Crystal	Symmetry	Case	Theory	Remark	Calculated energy band gap [eV]	experiment
CsLuTi2O6	Amm2	at 1.5 GPa	LDA	-	2.32	-
Al₂PSb	R3m	-	HSEsol	-	0.97	-
α-Ti	P63/mmc	+3% uniaxial strain along [11-20]	r²SCAN	-	0.00	unstrained Ti (P63/mmc): band gap = 0 eV (a metal, no gap)
BST50	Amm2	at the lattice parameters of BaCaTi₂O₆	r²SCAN	-	2.37	Ba0.5Sr0.5TiO3 (alloy, Pm-3m): optical gap = 3.2 eV (film, spin-coated at 8000 rpm on Si, annealed at 850 C, Tauc plot from reflectance)
Ta₃Nb₃Sn₂	R32	-	LAK	-	0.00	-
GeSc2S2Te2	I-4m2	-	PBEsol	-	0.00	-
BaSrHfTiO6	F-43m	-2.25% biaxial strain in the (001) plane	GW (G₀W₀@PBE)	-	4.06	-
Ca₄Bi₂O	I4/mmm	-	r2SCAN+rVV10	-	1.15	-
PdRuSi₂	P2₁/m	-	HSE06	-	0.00	-
zinc manganite	I4₁/a	-	PBEsol	not the ground state	0.00	ZnMn2O4 (spinel, I41/amd): band gap = 1.7 eV (p-type)
high quartz (silica)	-	-3% biaxial strain parallel to (101̄0)	HSE06@PBE	-	7.47	unstrained SiO2 (phase not stated): band gap = 9.0 eV (300 K)
Au2PbSnO4	P-3m1	at 10 GPa	r²SCAN	-	0.00	-
GdYO₂	R3m	+1% biaxial strain parallel to (0001)	PBE	-	0.00	-
Ge2Bi2Te5	Cm	+2% biaxial strain in the (100) plane, other dimensions held	PBEsol	-	0.16	-
wurtzite cadmium selenide	P6₃mc	-	AM05	-	0.70	band gap = 1.7 eV (hexagonal)
MgAl2H8	-	sheet, +1.5% biaxial strain in its plane	LAK	-	5.30	-
PbSrZr2O6	P4/mmm	at 6 GPa	BLYP	-	3.17	-
8H-SiC	P63mc	-0.8% biaxial strain in the (10-10) plane	GFN1-xTB (tight binding)	-	2.09	unstrained SiC (8H, P63mc): band gap = 2.86 eV (indirect, exciton gap)
Zn2SnGeO6	R3	-0.8% biaxial strain in the (0001) plane	HSE06@PBE	-	3.31	-
Mg2ZnO3	I4/mmm	+0.75% biaxial strain in the (001) plane	WC	-	2.38	-
MgHgSeTe	Pmm2	at the lattice parameters of CdHgSeTe	HSE06	-	0.99	-
SrAl₂HfO₆	R32	-	HSE06@PBE	-	5.49	-
HfPt3Si4	Pm	+2.4% uniaxial strain along [100], other dimensions held	r²SCAN	-	0.00	-
LuIn₂Bi₂As	P6̄m2	at 1 gigapascals	PBEsol	-	0.00	-